Calculated properties

TiO2-II [Pbcn], Co incorporated on the Ti sublattice (Co(Ti)), 12.5% Co-doped; DFT (PBEsol); net μ_spin per cell 1 μ_B; maximum site-projected spin moment 0.656 μ_B
CoFe14Mn [Cmmm], neutral Fe vacancy (V(Fe)) (site 2 of 6), 32-atom host supercell, chemical potentials taken from the elemental phases; MACE-MPA-0 (machine-learned potential); E_form 2.21 eV
MgC2O4 [P21/c], neutral O vacancy (V(O)) (3-fold site), 28-atom host supercell, chemical potentials taken from the elemental phases; HSE06 hybrid DFT (remark: doubtful: it includes the strain energy of another functional's geometry); E_form 5.44 eV
Co2VMg [P4/mmm]; r2SCAN meta-GGA; formation enthalpy -0.05 eV per atom
SnClBr [Pnma]; r²SCAN+rVV10; cell length a 8.299 Å; length of lattice vector b 4.181 Å; c lattice constant 9.818 Å
Bi2STeI2, neutral Bi vacancy (V(Bi)) (next to 3 I, 2 S and 1 Te) in a sheet, cell size N_atoms = 36; r²SCAN+D4 (remark: doubtful); valence band maximum below the vacuum level 5.84 eV
CrB-type NiB, Br incorporated on the B sublattice (Br(B)), 1 of 12 replaced; PET-MAD-S 1.6 (machine-learned potential); energy of substitution 6.07 eV
Mn2SrSi2 [Fmmm]; DFT (PBEsol); compression modulus 80 GPa
Ga3InTeSe3 [Cm], two-dimensional structure, 1-layer-thick film; r²SCAN+D4; formation enthalpy -0.53 eV per atom
Cu3MgO4 [Pm-3m]; MACE-MPA-0 (machine-learned potential); compression modulus 170 GPa
FeK2C4O4 [Fddd]; r2SCAN meta-GGA; cell length a 5.539 Å; length of lattice vector b 11.51 Å; c lattice constant 22.95 Å; vs experimental value: a = 5.543, b = 11.557, c = 23.072 Å (diffraction, on the paper's own axes)
(010)-oriented AgGeSiP3 surface [Cm], 7.5 Å thin film; DFT (PBEsol); EA 5.11 eV